crystal & symmetry & measured & theory & remark & result \\
\hline
Mo3 Ni2 O8 & #186 & ordered moment 1.1 μB (hexagonal, polar honeycomb M2Mo3O8 type, single crystal, for Ni, 2 K, single-crystal neutron diffraction) & HSE06 & - & largest local moment 1.72 μ_B; magnetization 0.33 T; E(lowest non-FM order) − E(FM) 1 meV per magnetic atom \\
Co1 Ge1 La1 & #129 & - & r²SCAN & - & largest local moment 1.48 μ_B; magnetization 0.00 T; unsigned degree of spin polarisation at EF 0.00 %; E(lowest non-FM order) − E(FM) -33.4 meV per magnetic atom \\
Hf2 Mn1 N5 Ta1 & #8 & - & r²SCAN & - & largest local moment 3.74 μ_B; magnetization 0.00 T; E(lowest non-FM order) − E(FM) -88 meV per magnetic atom \\
SnIr2O7 & P21/c & - & HSE06+D3 & - & largest local moment 0.62 μ_B; magnetization 0.00 T; E(lowest non-FM order) − E(FM) -119 meV per magnetic atom \\
Co3 Cu2 O4 & #29 & - & r²SCAN+U & - & largest local moment 2.46 μ_B; magnetization 0.00 T; E(lowest non-FM order) − E(FM) -50 meV per magnetic atom \\
In1 Mn2 Te5 Ti1 & #156 & - & r²SCAN+rVV10 & - & largest local moment 4.33 μ_B; magnetization 0.00 T; unsigned degree of spin polarisation at EF 0.00 %; E(lowest non-FM order) − E(FM) -12 meV per magnetic atom \\
O8 V3 Zn2 & #96 & - & HSE06 & the magnetic order is undecided & largest local moment 0.81 μ_B; magnetization 0.24 T; E(lowest non-FM order) − E(FM) 2 meV per magnetic atom \\
Ta4Mn5CoAl2 & C2/m & - & r²SCAN & - & largest local moment 2.62 μ_B; magnetization 0.21 T; unsigned degree of spin polarisation at EF 3 %; E(lowest non-FM order) − E(FM) -86 meV per magnetic atom \\
Cu3 O4 Ru1 & #2 & - & r²SCAN & - & largest local moment 0.57 μ_B; magnetization 0.00 T; unsigned degree of spin polarisation at EF 95 % \\
Cu3 Mo1 O6 & #15 & - & r²SCAN & - & largest local moment 0.58 μ_B; magnetization 0.00 T; E(lowest non-FM order) − E(FM) -54 meV per magnetic atom \\
Sr5C2Te & P-6m2 & - & r²SCAN & the magnetic order is undecided & largest local moment 0.04 μ_B; magnetization 0.03 T; unsigned degree of spin polarisation at EF 48 % \\
MnNH·NH3 & P21/c & - & r²SCAN+rVV10 & - & largest local moment 3.54 μ_B; magnetization 0.00 T; E(lowest non-FM order) − E(FM) -688 meV per magnetic atom \\